Simulation summary

Q: What does r2SCAN+rVV10 give for Hg2CdTeSe2 (Cmc21)?
A: The formation energy is -0.34 eV per atom.

Task: estimate the BEEF-vdW result for TaReO6 (P21).
Answer: theoretical band gap 1.08 eV

Task: estimate the r²SCAN result for Y2Cd5O8 (Immm).
Answer: formation energy -1.99 eV per atom

Q: What does r²SCAN give for NaNb4C3S2 (P-3m1)?
A: The theoretical band gap is 0.00 eV.

Task: estimate the r2SCAN+U result for BaLa2O4 (R-3m).
Answer: volume 17.8 Å³ per atom

Q: What does r2SCAN+U give for LaBi7Fe6(BO3)14 (R-3)?
A: The largest atomic moment is 4.05 μB, the magnetisation is 0.00 T and the lead of parallel spins over the best other order is -6 meV per magnetic atom.

Task: estimate the HSE06 result for CaLa5Si12ON21 (P1).
Answer: theoretical band gap 4.43 eV

Q: What does r2SCAN+rVV10 give for the (10-1) surface of NaMgAl6Te10 (P1)?
A: The surface energy is 0.32 J/m².

Q: What does r2SCAN+rVV10, against HSE06's band edges give for a H_i center in AgCu9Be5Si5Te20 (I-4)?
A: The defect's deepest level, from the nearer band edge is 0.35 eV, the defect's donor level, below the conduction-band bottom is 0.99 eV and the defect's acceptor level, above the valence-band top is 0.35 eV.

Q: What does HSE06 give for GeSi2 (Imma)?
A: The theoretical band gap is 1.00 eV.

Q: What does r²SCAN give for Zr2O3 (P-4m2)?
A: The bulk modulus is 248 GPa.

Q: What does r2SCAN+rVV10 give for CsIn4As3Se2 (C2/c)?
A: The net magnetic moment is 0.00 μB per atom.

Q: What does r²SCAN give for ThTc (Cmcm)?
A: The volume is 23.1 Å³ per atom.

Q: What does r²SCAN give for a neutral Vac_Ni center in Mg2NiPt (Fm-3m)?
A: The change of the net moment by a vacancy is 0.95 μB.

Task: estimate the PBEsol result for the (0001) surface of Hf3Sn (P63/mmc).
Answer: work function 4.29 eV

Q: What does r2SCANh give for Sc6WN8 (Fm-3m)?
A: The formation energy is -1.81 eV per atom.

Task: estimate the HSE06 result for Y2ZnTe4 (Pnma).
Answer: formation energy -1.34 eV per atom

Q: What does r2SCANh give for a neutral Vac_Se center in Ba4As2Se (I-42d)?
A: The change of the net moment by a vacancy is 0.00 μB.

Task: estimate the r2SCAN+rVV10 result for K2NaSc9In6Se18 (Cmcm).
Answer: net magnetic moment 0.00 μB per atom

Q: What does r²SCAN give for Na2Ti4Nb5N11 (P-6m2)?
A: The formation energy is -1.45 eV per atom.

Q: What does the study of doping limits (r2SCAN+rVV10, against HSE06's band edges) give for SrGaSbO (R3m)?
A: The p-type doping limit above the valence-band top is -0.99 eV and the n-type doping limit below the conduction-band bottom is 0.05 eV.

Task: estimate the r²SCAN result for Ni4Ga3Si (R3).
Answer: volume 11.9 Å³ per atom

Q: What does HSE06 give for BiIrMo3O12 (R-3)?
A: The theoretical band gap is 3.06 eV.

Task: estimate the r2SCAN+rVV10 result for the (110) VGaAl2 surface (I-4m2).
Answer: work function 4.14 eV

Task: estimate the a hydrogen-like model (on r2SCAN+rVV10's band mass) result for a N_Se center in Be4TeSe3 (I-42m) (remark: a hydrogen-like estimate).
Answer: N's acceptor level above the valence-band top 0.15 eV and defect's deepest level, from the nearer band edge 0.15 eV

Task: estimate the r²SCAN result for Mo4Co3 (P6/mmm).
Answer: energy of the cheapest swap of two unlike atoms 0.62 eV

Q: What does r²SCAN give for Ti2Si3As (Cmcm)?
A: The net magnetic moment is 0.00 μB per atom.

Task: estimate the r2SCAN+rVV10 result for BiScSe3 (Pnma).
Answer: net magnetic moment 0.00 μB per atom

Task: estimate the r2SCAN+rVV10 result for a neutral Vac_Er center in Er5Rh2Te2 (Cmce) (Er-rich growth conditions).
Answer: formation energy 1.70 eV

Task: estimate the HSEsol result for Cu3AsS4 (I-42m).
Answer: theoretical band gap 1.12 eV
As measured, Cu3AsS4 (I-42m) has a band gap of 1.2 eV.

Task: estimate the r²SCAN result for Lu3Ag3Sb4 (P63mc) (no spin).
Answer: formation energy -0.62 eV per atom

Q: What does a learned potential, on a structure that the potential relaxed and DFT didn't give for BaMo2O5 (P2/m)?
A: The volume by a learned potential, on a structure that it relaxed and DFT didn't is 12.08 Å³ per atom, the formation energy by a learned potential, on a structure that it relaxed and DFT didn't is -2.417 eV per atom and the energy above rivals by a learned potential, on a structure that it relaxed and DFT didn't is 0.0 meV per atom.